Computed values

We ran MACE-MPA-0 (machine-learned potential) on V2Ta5 in I4/mmm and found that its stiffness matrix element C44 is 5.99 GPa and its Poisson's ratio from the Hill-averaged bulk and shear moduli is 0.450.

When KNiAu3C6N6 in P312 is calculated with r2SCAN+rVV10, the magnetization M is 0.12 Bohr magnetons per atom.

We ran r2SCAN on CSe2 in P42/mnm (started as P41212) (remark: doubtful: it includes the strain energy of another functional's geometry) and found that its heat of formation is 0.64 eV/atom.

Measurements on Ni (Fm-3m) find a volume of 10.94 Å³/atom (diffraction). When hcp Ni in P63/mmc is calculated with MEAM (force field), the cell volume per atom is 10.9 A^3/atom.